First-principles data

1. K2NiF4-type Sr2MnO4, (100) biaxial strain, ε = +1.2%: DFT (PBEsol) (remark: not the ground state) net moment 0.43 μB/atom
2. tetragonal MgZr2Au3 [P4/mmm]: vdW-DF-cx volume 18.5 Å³/atom
3. monoclinic BaSrMgB2S6 [Cm]: HSE06 hybrid DFT calculated band gap 2.61 eV
4. Ca6SnO8 [Fm-3m]: MS1 volume 14.8 Å³/atom
5. orthorhombic BeCd3Se2Te2 [Cmm2]: DFT (PBEsol) (remark: doubtful) static permittivity 11.3
6. rhombohedral Ag3AuTeSe [R3]: HLE16 mean electron mass 0.19 m_e
7. cubic AlNbO4 [F-43m]: SevenNet-0 (machine-learned potential) longitudinal speed of sound in a polycrystal 7.331 km/s, transverse speed of sound in a polycrystal 2.923 km/s, elastic Debye temperature 339.7 K
8. Y4C2SSe [P-6m2]: PET-OMAD-S (machine-learned potential) elastic constant C44 75.44 GPa, Poisson's ratio (Hill average) 0.219, longitudinal speed of sound in a polycrystal 6.122 km/s, transverse speed of sound in a polycrystal 3.672 km/s, elastic Debye temperature 452.5 K
9. orthorhombic Mn2B2Si [Cmmm], (001) biaxial strain, ε = -2.4%: r2SCAN meta-GGA lattice constant a 2.824 Å, lattice constant b 10.38 Å, lattice constant c 2.755 Å, density 6.558 g/cm³, mean distance to the nearest neighbour 1.947 Å, shortest distance from Si to its first shell of neighbours 2.130 Å
10. Cs2SiP2 [Ibam]: HSE06 hybrid DFT energy of formation -0.55 eV/atom
11. trigonal BaVPO6 [P312]: PBEsol+U hole mass (harmonic mean over directions) 1.363 m_e
12. orthorhombic ordered Ga0.5Al0.5As0.75Sb0.25 [Amm2]: DFT (PBEsol) energy of formation -0.28 eV/atom
13. rhombohedral InAl2BP4 [R3m], under 4 GPa: mBEEF calculated band gap 0.59 eV
14. monoclinic YGaCu2Te4 [P2/m]: DFT (PBEsol) energy of formation -0.43 eV/atom
15. trigonal SrLaNi2Sb2 [P-3m1]: r2SCAN meta-GGA lowest optical phonon at the zone centre (negative if imaginary) 68.13 cm⁻¹
16. orthorhombic Sr3AsP [Pmmn]: DFT (PBEsol) lowest optical phonon at the zone centre (negative if imaginary) -55.57 cm⁻¹
17. BaGa4Al3 [P4/mmm]: HSE06 hybrid DFT density of states within about 0.2 eV of the Fermi level 0.215 states/eV per atom
18. trigonal Pb2CdI6 [P-31m], (0001) biaxial strain, ε∥ = -2.25%, ε⊥ = 0: rVV10 (remark: without LO-TO splitting) top optical phonon 120 cm-1
19. rhombohedral NbSi3CGe3 [R3m]: r2SCAN meta-GGA (remark: without LO-TO splitting) top optical phonon 634 cm-1
20. monoclinic Rb2NaGaI4 [P2/m], under 4 GPa: r2SCAN meta-GGA (remark: without LO-TO splitting) top optical phonon 168 cm-1
21. delafossite AgAlO2 [R-3m], +1.5% biaxial strain in the (10-10) plane: GW (G0W0 from HSE06) calculated band gap 3.06 eV; vs lab value: unstrained AgAlO2 (3-layer polytype, R-3m): band gap 3.2 eV (powder, diffuse reflectance)
22. hexagonal WNbS4 [P-6m2]: r2SCAN+D3(BJ) energy of formation -1.12 eV/atom
23. hexagonal Zn2C [P6_3/mmc]: r2SCAN+SOC density of states within about 0.2 eV of the Fermi level 0.337 states/eV per atom
24. tetragonal ZrTiCu [I4mm]: DFT (PBEsol) energy of formation -0.12 eV/atom
25. trigonal HfTiVN3 [P3m1], (0001) biaxial strain, ε = -0.8%: DFT (PBEsol) lowest optical phonon at the zone centre (negative if imaginary) 143.0 cm⁻¹
26. hexagonal TaV2C [P6_3/mmc]: OFR2 (remark: doubtful: it includes the strain energy of another functional's geometry) energy of formation -0.34 eV/atom
27. hexagonal Pt5Rh [P-62m]: PET-OMat-S (machine-learned potential) volume 15.4 Å³/atom
28. CdTe: DFT-LDA calculated band gap 0.65 eV; vs lab value: band gap 1.5 eV (zinc blende)
29. trigonal InSiTe3 [P-31m], -0.8% uniaxial strain parallel to [1-100]: r2SCAN+D3(BJ) energy relative to the unstrained cell 0.460 meV/atom, uniaxial stress, positive in tension -0.592 GPa
30. tetragonal TiNb3C2N2 [I4/mmm]: DFT (PBEsol) volume 10.5 Å³/atom
31. orthorhombic MgRuGa [Pmmm], (100) biaxial strain, ε = +0.8%: r2SCAN+rVV10 volume 18.1 Å³/atom
32. MoNb2TaC4 [Pmm2]: r2SCAN meta-GGA volume 11.0 Å³/atom